| crystal | space group | case | functional | remark | result | lab value |
|---|---|---|---|---|---|---|
| Au2AgZn | P4/mmm, No. 123 | - | PBEsol | - | product of resistivity and electron mean free path, averaged over directions 8.817 10⁻¹⁶ Ω m²; in-plane ρλ product 8.155 10⁻¹⁶ Ω m²; ρλ along the c-axis 10.53 10⁻¹⁶ Ω m²; Poisson's ratio from the Hill-averaged bulk and shear moduli 0.418; longitudinal wave velocity of the polycrystalline aggregate 3.469 km s⁻¹; polycrystalline shear wave velocity 1.301 km s⁻¹ | - |
| NaLi3H4 | Pm-3m, No. 221 | - | LDA | - | average volume per atom 9 Å3/atom | - |
| CaGa2Al2 | P4/nmm, No. 129 | - | r2SCAN | - | N(E) within ~0.2 eV of EF 0.197 states/eV per atom | - |
| SnSi4C | Imm2 | - | HSE06 | - | polycrystalline shear wave velocity 4.295 km s⁻¹; θD from the mean sound velocity 536.8 K | - |
| NbRhGe | F-43m, No. 216 | - | PBEsol | doubtful | orientationally averaged electronic relative permittivity εr,∞ 22.73; polarization-averaged long-wavelength refractive index 4.767 | - |
| Pb3ZnSeTe3 | Cm, No. 8 | - | PBEsol | - | density ρ 7.621 g cm⁻³; mean nearest-neighbour distance 2.763 Å; cell length a 16.36 Å; cell parameter along the b axis 4.422 Å; lattice constant c 7.072 Å; cell angle beta (conventional cell) 101.8 ° | - |
| AlBN2 | Cm, No. 8 | at a pressure of 4.5 GPa | HSE12 | - | calculated bandgap 4.6 eV | - |
| YNbP2 | R-3m | on the lattice of YHfP2 | PBEsol | - | N(E) within ~0.2 eV of EF 0.405 states/eV per atom; mean magnitude of the group velocity on the Fermi surface 4.175 10⁵ m/s; direction-averaged Drude plasma frequency 3.327 eV; ħω_p,ab 3.480 eV; bare c-axis plasma frequency ωp,c 2.997 eV; product of resistivity and electron mean free path, averaged over directions 20.02 10⁻¹⁶ Ω m² | - |
| rutile MoO2 | - | - | mBEEF | - | average volume per atom 11 Å3/atom | volume 11.02 Å³/atom (diffraction) |
| TaIrSn | F-43m | - | mTASK | - | calculated Eg^dir 2.200 eV | smallest direct gap 2.4 eV (powder, diffuse reflectance) |
| BaPbWO6 | P312, No. 149 | - | LDA | doubtful | directionally averaged hole effective mass (harmonic mean) 4.726 m₀ | - |
| NaLiTeO4 | I-4 | - | PBEsol+D3 | doubtful: it relaxed to a cell whose proportions differ from the given one's by over 8% | lowest zone-center optical phonon frequency (negative if imaginary) 138.5 cm^-1 | - |